Simulation summary

At the DFT-PBEsol level, BaSiTe3 (space group P-1, no. 2) shows a bulk modulus of 17 GPa.
At the HISS level, HfMgNa2Te4 (space group P2/m, no. 10) (remark: doubtful) shows an average electron effective mass of 0.39 m₀.
According to DFT-HSE06, Al6Fe3HfTi2 (space group Imm2, no. 44) has a ΔHf of -0.04 eV/atom.
At the SevenNet-0 (machine-learned potential) level, CuS2Sc (space group I-42d, no. 122) shows a mean atomic volume of 21.4 A^3/atom. In the lab, CuS2Sc (P3m1) shows a volume of 18.40 Å³/atom (diffraction).
According to DFT-PBEsol, ilmenite-type O3SiZn (space group R-3, no. 148) has a lowest zone-center optical phonon frequency (negative if imaginary) of 141.2 cm⁻¹.
According to MVS, CdMgTe4Zn2 (space group P3m1, no. 156) has a calculated VBM–CBM gap of 2.39 eV.
According to DFT-PBEsol, Cd2O7P2 (space group C2/m, no. 12) has a vt (polycrystal) of 2.931 km/s and a ΘD (elastic) of 422.8 K.
At the DFT (LDA) level, BiMgO3 (space group R-3, no. 148) (biaxial ε∥ = +2%, (10-10) plane) shows a total energy per atom referenced to zero strain of 7.247 meV/atom and a mean in-plane stress σ∥ (positive = tensile) of 4.270 GPa.
According to PBEsol+DMFT, Ge2NiSiSr (space group Fmm2, no. 42) has a largest long-lived d-shell local moment in the paramagnetic state of 0.026 μ_B, a largest instantaneous d-shell moment m_inst of 0.967 μ_B and a mass enhancement factor of 1.070.
According to LAK, BaBi2O2SrTe3 (space group Cm, no. 8) (remark: doubtful: it includes the strain energy of another functional's geometry) has a ΔHf of -1.48 eV/atom.
At the LAK level, In2Al2AsP3 (space group P3m1) shows a mean atomic volume of 24.3 A^3/atom.
At the DFT (LDA) level, KSSeTl (space group Ima2, no. 46) (uniaxial [010] strain of +2.25%, laterally clamped) shows a calculated VBM–CBM gap of 1.13 eV.
According to DFT-PBEsol, Mo2Ti (space group Cmmm, no. 65) has a DOS within ~0.2 eV of EF of 1.098 states/eV per atom, a G_Hill of 52.40 GPa, a polycrystalline Young's modulus (Hill) of 145.3 GPa, a Poisson's ratio (Hill) of 0.387, a polycrystalline P-wave velocity of 5.712 km/s and a vt (polycrystal) of 2.455 km/s.
According to DFT-r2SCAN, AgCuGeS2Te (space group Cm, no. 8) ((010)-plane biaxial strain: +3%, cell clamped out of plane) has a lowest zone-center optical phonon frequency (negative if imaginary) of 40.09 cm⁻¹.
At the r²SCAN+rVV10 level, CMo2 (space group P-3m1) (+0.75% biaxial strain in the (10-10) plane) shows a DOS within ~0.2 eV of EF of 0.473 states/eV per atom, a mean Fermi velocity ⟨vF⟩ of 6.448 10⁵ m/s, a total energy per atom referenced to zero strain of 2.456 meV/atom and a mean in-plane stress σ∥ (positive = tensile) of 4.244 GPa.
At the DFT-HSE06 level, CNTi2 (space group Pmma, no. 51) (remark: doubtful: it includes the strain energy of another functional's geometry) shows a ΔHf of -1.25 eV/atom.
According to DFT-r2SCAN, CsCu2F3 (space group Immm, no. 71) has an average electron effective mass of 0.62 m₀.
At the DFT-r2SCAN level, GaAlAs2 (space group P3m1) (+1.5% biaxial strain in the (0001) plane) (remark: doubtful: two programs disagree under PBEsol) shows a c-axis lattice thermal conductivity at 300 K of 34.09 W/(m·K). Measurements on unstrained Al0.5Ga0.5As (alloy, F-43m) find a thermal conductivity of 11 W/(m K) (alloy).
At the DFT-HSE06 level, AlBaSr2 (space group P4mm, no. 99) shows a bulk modulus of 16 GPa.
At the DFT-PBEsol level, Ag2Na2S4Th (space group C2/m, no. 12) shows a lowest zone-center optical phonon frequency (negative if imaginary) of 44.90 cm⁻¹, a mean clamped-ion dielectric constant of 6.113 and a polarization-averaged long-wavelength refractive index of 2.472.
At the PET-OMat-S (machine-learned potential) level, AgBaSn (space group P4/nmm, no. 129) shows a lowest zone-center optical phonon frequency (negative if imaginary) of 31.98 cm⁻¹.
According to DFT-PBEsol, AlAuGa4Sb6 (space group P3m1, no. 156) (remark: without LO-TO splitting) has a highest-frequency Γ mode without LO–TO splitting of 310 cm⁻¹.
At the DFT-PBEsol level, Ag2AsGaO4 (space group P-3m1, no. 164) shows a bulk modulus of 134 GPa.
At the DFT-PBEsol level, Ta2TiIr (space group Fm-3m) shows a lowest zone-center optical phonon frequency (negative if imaginary) of 152.6 cm⁻¹.
According to AM05, AuNi2PtSi2 (space group P3m1, no. 156) has a mean atomic volume of 13.6 A^3/atom.
According to DFT-r2SCAN, GePb4S4Se (space group R3m, no. 160) (with the lattice vectors of Pb4SnS4Se) (remark: without LO-TO splitting) has a highest-frequency Γ mode without LO–TO splitting of 232 cm⁻¹.
According to r²SCAN+rVV10, As2GeTe4 (space group R-3m, no. 166) ((0001)-plane biaxial strain: +2.4%, cell clamped out of plane) has a total energy per atom referenced to zero strain of 11.51 meV/atom and a mean in-plane stress σ∥ (positive = tensile) of 2.619 GPa.
According to HSE06+BSE, GeLu2MgO6 (space group R3, no. 146) (biaxial ε∥ = +2.4%, (0001) plane) has a n at 589 nm including e–h interaction of 2.072.
According to PET-MAD-S 1.6 (machine-learned potential), Sr3CaPt6Zn2 (space group R3m) has a vt (polycrystal) of 2.086 km/s and a ΘD (elastic) of 257.4 K.
According to DFT-PBEsol, CrSb8W3 (space group P422, no. 89) (remark: not the ground state) has a ΔHf of 0.23 eV/atom.
At the DFT-PBEsol level, YInOSe2 (space group P4/nmm) shows a calculated minimum direct energy gap of 0.733 eV.
At the DFT-r2SCAN level, MoTa3 (space group P4/nmm, no. 129) shows a lattice parameter a of 3.248 angstrom, a lattice parameter c of 13.15 angstrom, a D_calc of 15.30 g/cm^3 and an average nearest-neighbour interatomic distance of 2.792 angstrom.